Computed values

Si4Ge3Sn [Pm] ((001) biaxial strain, ε = -1%) was studied in DFT-HSE06, where its computed energy band gap equals 0.4 eV. Within DFT-PBEsol, K4ZnAs2 [R-3m] is found to have a computed energy band gap of 0.8 eV. lead monoxide [Pmn21] was studied in DFT (LDA), where its computed energy band gap equals 1.6 eV. In experiments on PbO (phase not stated), the band gap is 1.9 eV (298 K). Within DFT (LDA), a sheet of SnSTe (+0.5% biaxial strain in its plane) is found to have a computed energy band gap of 0.0 eV. Within DFT (LDA), Ba2F2ClI [P4mm] (+1% uniaxial strain along [110], other dimensions held) is found to have a computed energy band gap of 4.6 eV. Within DFT-PBEsol, B2NP [R3m] ((0001) biaxial strain, ε = -1.6%) is found to have a computed energy band gap of 0.0 eV. scandium monoselenide [P-3m1] ((0001) biaxial strain, ε = +1%) was studied in PBE+D3(BJ), where its computed energy band gap equals 0.0 eV. Within HSE06@PBE, Li4CaB2O6 [Pnnm] ((100) biaxial strain, ε = -1.5%) is found to have a computed energy band gap of 6.6 eV. Within PBE0@PBE, KLiBi2O6 [R32] (under 9 GPa pressure) is found to have a computed energy band gap of 1.8 eV. Within PBEsol+D3, CdZnSe2 [R3m] ((0001) biaxial strain, ε = +3%) is found to have a computed energy band gap of 0.8 eV. As measured, unstrained CdZnSe2 (alloy, F-43m) has a band gap of 2.1 eV (experimental value quoted from Adachi's 2009 compilation). In3Ga3AlSb7 [R3m] was studied in DFT-PBE, where its computed energy band gap equals 0.0 eV. RuNiSi2 [P21] ((100) biaxial strain, ε = +1.6%) was studied in HSE03 (remark: doubtful: so small a gap may close between the k-points), where its computed energy band gap equals 0.0 eV. Within GFN1-xTB (tight binding), W3ZrS4Se4 [P-6m2] ((0001) biaxial strain, ε = -2.4%) (remark: doubtful: it relaxed to a cell whose proportions differ from the given one's by over 8%) is found to have a computed energy band gap of 0.1 eV. zirconium silicon telluride [P4/nmm] ((100) biaxial strain, ε = +0.5%) was studied in LDA (VWN), where its computed energy band gap equals 0.0 eV. Within DFT-PBE, Mg2Zn2TeSe3 [R3m] is found to have a computed energy band gap of 0.6 eV. Hf3NbSe8 [Pm-3m] (under 4.5 GPa pressure) was studied in TPSS, where its computed energy band gap equals 0.0 eV.